DFT results

B19 TiPd (space group Pmma) (+1.2% biaxial strain in the (100) plane) was studied in PBEsol, where its V/N equals 15.3 Å³/atom. When unstrained TiPd (Pm-3m) is measured, the volume is 16.08 Å³/atom (diffraction).
Within PBEsol, ordered Mg0.4Cd0.4Zn0.2Se (space group Imm2, orthorhombic) (remark: without LO-TO splitting) is found to have a highest phonon wavenumber at q = 0 (without LO–TO splitting) of 322 cm-1.
MoPt3 (space group P4/mmm, tetragonal) was studied in EAM (force field), where its V/N equals 15.3 Å³/atom.
CsS2Sc (space group P63/mmc, hexagonal) was studied in PBEsol, where its computed band gap equals 1.53 eV.
C3Ta2VW (space group R3m, rhombohedral) was studied in r2SCAN, where its basal-plane ρe-ph at 300 K equals 53.37 uOhm cm, its phonon-limited resistivity along the c axis at 300 K equals 86.72 uOhm cm, its λ equals 0.587 and its mean free path le of conduction electrons at 300 K equals 3.003 nm.
Within r2SCAN, Y2CN2O2 (space group P63/mmc) (+2.25% uniaxial strain along [0001], other dimensions held) is found to have a static εr of 11.9.
CaZrPbO5 (space group P-1) (+2.4% uniaxial strain along [100]) was studied in r2SCAN, where its static εr equals 41.0.
Within PBEsol, AgAlO2 (space group P63/mmc, hexagonal) (+0.75% biaxial strain in the (11-20) plane) is found to have a strain energy of 1.620 meV per atom and an average of the two in-plane principal stresses (tension taken as positive) of 3.115 GPa.
Within mBEEF, LaRu2Sn2Y (space group P4mm, tetragonal) (remark: doubtful: it includes the strain energy of another functional's geometry) is found to have a formation energy of -0.65 eV/atom.
B4Ca2Co4NO (space group Cmmm, orthorhombic) was studied in PBEsol, where its longitudinal sound velocity vl (polycrystalline) equals 7.845 km/s, its transverse acoustic velocity vT in polycrystalline form equals 4.264 km/s and its Debye temperature derived from elastic moduli equals 655.1 K.
Within HSE06, W4GaGeC2 (space group P-6m2) (on the lattice of V4GaGeC2) is found to have a DOS within ~0.2 eV of EF of 0.384 states/eV per atom.
Within PBEsol, H4K4PdPt (space group Cmmm, orthorhombic) is found to have a lowest Γ-point phonon frequency excluding acoustic modes (imaginary reported as negative) of 35.74 cm-1.